Calculated properties

MgCdZnS3 (P3m1), -1.2% biaxial strain in the (0001) plane | MACE-MPA-0 (machine-learned potential) | volume: 22.8 Å^3/atom
intermetallic TaMo5 (Cmmm), at 5 GPa | HSEsol | volume: 15.2 Å^3/atom
C2GaPV4 (P-6m2) | OFR2 | volume: 11.3 Å^3/atom
rock-salt CrN (Fm-3m) | BEEF-vdW | volume: 9.1 Å^3/atom [expt.: volume 8.92 Å³/atom (diffraction)]
CdHg2S3TeZn (Amm2) | GAM | volume: 28.5 Å^3/atom
Ge3La2S6 (R3m) | rVV10 | volume: 25.5 Å^3/atom
intermetallic RuAl2 (I4/mmm), +0.75% uniaxial strain along [001] | PET-OMAD-S (machine-learned potential) | volume: 13.7 Å^3/atom
yttrium cobalt hydride YCoH6 (R-3m) | GAM | volume: 7.6 Å^3/atom
Ca2F2Te (I4/mmm) | PBEsol | volume: 19.1 Å^3/atom
CdSSeZn (Pm) | r2SCAN+D3(BJ) | volume: 23.5 Å^3/atom
Mg5SSe4 (Immm), +3.6% uniaxial strain along [010] | PBEsol | volume: 20.1 Å^3/atom
PSe4Y (P-1), at 0.5 GPa | r2SCAN+D3(BJ) | volume: 26.3 Å^3/atom
lead sulfide PbS (P2_1/m) | HSE06 | volume: 30.6 Å^3/atom [expt.: PbS (Fm-3m): volume 25.98 Å³/atom (200 K, diffraction)]
cadmium magnesium sulfide Cd2MgS3 (P6_3mc) | r2SCAN | volume: 24.5 Å^3/atom
InGa3NAs3 (Pm), +3% biaxial strain in the (010) plane | HSE06 | volume: 21.6 Å^3/atom
strontium bismuth bromide Sr3BiBr3 (Pm-3m) | PBEsol | volume: 37.5 Å^3/atom
calcium zinc arsenide CaZn2As2 (P-3m1) | PBEsol | volume: 20.3 Å^3/atom [expt.: volume 21.03 Å³/atom (diffraction)]
zirconium gallium nitride Zr2GaN (R-3m) | r2SCAN | volume: 16.1 Å^3/atom
A15 AuTa3 (Pm-3n) | LDA | volume: 16.9 Å^3/atom [expt.: volume 17.78 Å³/atom (diffraction)]
intermetallic GdCu4In (F-43m) | BEEF-vdW | volume: 16.5 Å^3/atom
CdAlAsS (R3m) | PET-OMAD-S (machine-learned potential) | volume: 23.5 Å^3/atom
manganese rhodium germanide Mn2RhGe (P4/mmm) | r2SCAN+rVV10 | volume: 14.0 Å^3/atom
intermetallic TiIrBi (F-43m), at 2 GPa | r2SCAN | volume: 20.3 Å^3/atom
Si3N (P6322) | HSE06 | volume: 12.1 Å^3/atom